Simulation summary

compound	symmetry	system	method	remark	result	experimental value
In₂Al₅As₅Sb₂	R3m, No. 160	-	LDA	-	formation energy -0.30 eV per atom	-
MnS₂	R3̄m, No. 166	keeping the TaS₂ lattice	LDA (VWN)	-	magnetic moment 0.97 μB per atom	-
α-cristobalite SiO₂	P4₁2₁2, No. 92	[001] axis strained uniaxially by -0.5%	HSE06@PBE	-	calculated smallest direct gap 7.326 eV	unstrained SiO2 (P42/mnm): optical gap = 8.75 eV (single crystal, 290 K, optical absorption threshold)
ZnCd3S4	Cm	-	PBE	-	formation energy -0.69 eV per atom	-
MgGeSe₃	-	sheet, keeping the CdGeSe₃ lattice	r2SCAN	doubtful	work function 6.89 eV	-
CdZn₂In₂O₆	R3m, No. 160	-	PBE	-	calculated smallest direct gap 0.422 eV	-
BaNi₂Bi₂O	P4/mmm, No. 123	-	LDA+U	doubtful	density of states within about 0.2 eV of the Fermi level 0.548 states/eV per atom	-
Mn6ZnSnC2	P4/mmm	-	SCAN	-	magnetic moment 1.31 μB per atom	MnSn0.166667Zn0.166667C0.333333 (alloy, Pm-3m): saturation moment per atom = 0.192 μB (1.8 K, isothermal magnetization M(H))
In₂Ga₂SSe₃	P3m1, No. 156	ε_biax = -2.4% in the (0001) plane	PBE+D3(BJ)	-	volume 25.2 Å³ per atom	-
TiRu	Pm3̄m, No. 221	keeping the ScRu lattice	revTPSS	-	density of states within about 0.2 eV of the Fermi level 0.250 states/eV per atom; mean Fermi velocity 6.389 10⁵ m/s	-
Au	Fm-3m	-	WC	-	bulk modulus 174 GPa	bulk modulus = 165 GPa
Pb₃HfZr₂O₉	P4/mmm, No. 123	-	PBE	-	formation energy -2.49 eV per atom	-